| compound | space group | system | functional | result |
|---|---|---|---|---|
| TlAg31O16N16S8 | P1 | - | r²SCANh | E_form 0.0 eV atom⁻¹ |
| Ti3Ru6AlSi2 | Immm, orthorhombic | - | r²SCAN | E_form -0.9 eV atom⁻¹ |
| Zn15PdTe15 | Pmn21, orthorhombic | (010) facet | r²SCAN | ionization energy 5.0 eV |
| ZnBeO2 | Pmc21, orthorhombic | (120) facet | r²SCAN | surface formation energy 1.2 J/m² |
| CsPb26HSe26 | Fm-3m | (210) surface | r²SCAN | surface formation energy 0.3 J/m² |
| CdBeSe2 | Cc, monoclinic | - | HSE06 | calculated band-gap energy 2.9 eV |
| Cs7Ca2H11 | I4/mmm, tetragonal | - | an estimate of Ce³⁺'s light (r²SCAN+U ΔSCF and a learned potential's force constants, scaled to measurement) | estimated E_em (Ce³⁺, 5d→4f) 1.97 eV |
| LiTi2O2N | P63/mmc, hexagonal | - | r²SCAN | shear modulus of elasticity 103 GPa; Young's modulus 254 GPa |
| LiCo2Ni2 | P-3m1, trigonal | - | r²SCAN | shear modulus of elasticity 55 GPa; Young's modulus 145 GPa |
| full-Heusler Ru2TaAl | - | non-spin-polarized | r²SCAN | average volume per atom 15 A^3/atom |
| Mg2ZrO4 | C2/m, monoclinic | - | r²SCAN | mass density 3.76 g/cm³; signed distance to the hull of all other phases (positive above) 98 meV atom⁻¹; cohesive energy 6.13 eV atom⁻¹ |
| LiCa2IBr2ClF | P-1 | - | Slack's formula on r²SCAN+rVV10's elastic constants | κ_lat at room temperature from Slack's equation 0.2 W/(m K) |